DFT results

formula, space group, system, expt., theory, remark, result
ordered Al0.5In0.5ZrN2, No. 65, -, -, PET-OMat-S (machine-learned potential), -, formation energy -0.93 eV per atom
ordered W0.5Mo0.5S0.25Se1.75, No. 6, +3% equibiaxial strain in (001), -, r2SCAN+D3(BJ), -, electron effective mass 0.67 electron masses
Ga3P2As, No. 119, -, -, revPBE, -, formation energy -0.39 eV per atom
ordered Li0.5Na0.5TaO3, No. 146, -, -, GGA-PBE, -, theoretical smallest direct gap 3.371 eV
bcc columbium, -, -, volume = 18.07 Å³/atom (diffraction), PET-OMAD-S (machine-learned potential), -, volume 17.5 Å³ per atom
GaAlSb2, P3m1, -, -, GGA-PBEsol, -, volume 28.9 Å³ per atom
Ba2ZnMoO6, No. 225, "-2.25% (001) biaxial strain, out-of-plane dimension fixed", -, GGA-PBEsol, -, "energy relative to the unstrained cell 14.79 meV/atom; mean in-plane stress, positive in tension -8.215 GPa"
ordered Sc0.75In0.25N, No. 65, -, -, GGA-PBEsol, -, volume 11.5 Å³ per atom
ordered Sn0.2Si0.8C, No. 156, -, -, GGA-PBEsol, -, theoretical band gap 0.51 eV
Ta6CN2, No. 149, +1.6% equibiaxial strain in (10-10), -, r2SCAN meta-GGA, -, volume 13.7 Å³ per atom
YSc2In2N5, No. 71, +0.8% equibiaxial strain in (001), -, MACE-MPA-0+D3(BJ) (machine-learned potential), -, "energy relative to the unstrained cell 2.032 meV/atom; mean in-plane stress, positive in tension 3.237 GPa"
HfSiO4, P-421m, at 10 GPa, -, DFT-LDA, -, electron effective mass 1.31 electron masses
ordered ZnSi0.5Ge0.5N2, No. 7, -2% equibiaxial strain in (001), -, MACE-MPA-0 (machine-learned potential), -, "energy relative to the unstrained cell 9.722 meV/atom; mean in-plane stress, positive in tension -6.955 GPa"
YScIn2N4, Pmmm, -, -, GGA-PBE, -, lowest optical phonon at the zone centre (negative if imaginary) 92.09 cm⁻¹
LiMnO2 (lithium manganese dioxide), No. 13, at 4 GPa, -, GGA-PBE, -, electron effective mass 1.66 electron masses
Mg3Ti2O7, Cmc21, +2.4% biaxial strain in the (001) plane, -, mBJ, -, hole mass (harmonic mean over directions) 1.387 m_e
Li5Sn2Ni5O12, No. 5, -, -, PBE+U, -, lattice constant a 5.211 Å; lattice constant b 9.053 Å; lattice constant c 9.952 Å; β of the conventional cell 100.6 °
CdSb (cadmium monoantimonide), No. 61, -0.75% equibiaxial strain in (001), unstrained CdSb (Pbca): volume = 28.46 Å³/atom (diffraction), PBE+D3, -, volume 29.2 Å³ per atom
WMoTe4, -, "sheet, +1% uniaxial strain along a shortest lattice vector", -, GGA-PBEsol, -, theoretical band gap 0.00 eV
LaYAl2O6, No. 121, -, -, GGA-PBE, doubtful: it includes the strain energy of another functional's geometry, formation energy -3.23 eV per atom
MnCrC2, No. 38, -, -, PET-OMat-S (machine-learned potential), without LO-TO splitting, highest zone-center phonon 905 cm⁻¹
ordered Zr0.5Hf0.5N, No. 123, -, -, GGA-PBEsol, without LO-TO splitting, highest zone-center phonon 526 cm⁻¹
InGaScAlS6, No. 8, -, -, SevenNet-0 (machine-learned potential), -, volume 20.6 Å³ per atom
trigonal elemental selenium, -, "+2% (11-20) biaxial strain, out-of-plane dimension fixed", unstrained Se (P3121): band gap = 1.81 eV, PBE+D3(BJ), -, theoretical band gap 0.34 eV
Ge2SSe, Pmn21, +1.5% biaxial strain in the (010) plane, -, rev-vdW-DF2, -, "energy relative to the unstrained cell 2.584 meV/atom; mean in-plane stress, positive in tension 1.310 GPa"
BiPS3, -, two-dimensional structure, -, DFT-LDA, -, electron affinity 5.60 eV
YTaO4, I-4m2, -, YTaO4 (P2/c): volume = 12.21 Å³/atom (diffraction), GGA-PBEsol, -, volume 14.6 Å³ per atom
Ta3CN2, No. 8, -, -, GGA-PBEsol, -, volume 11.5 Å³ per atom
ordered W0.5Mo0.5Se2, No. 164, -, -, GFN1-xTB (tight binding), -, elastic constant C33 75.62 GPa; elastic constant C44 10.72 GPa; Poisson's ratio (Hill average) 0.247
Ta2WMo2, No. 69, uniaxial strain ∥ [001]: +0.8%, -, EAM (force field), -, volume 16.5 Å³ per atom
RbInClBr, No. 99, -, -, GW (G0W0@PBE), -, theoretical band gap 4.08 eV
AlSbO4 (aluminium antimonate), No. 152, at 1.5 GPa, -, r2SCAN+D3(BJ), -, theoretical band gap 3.21 eV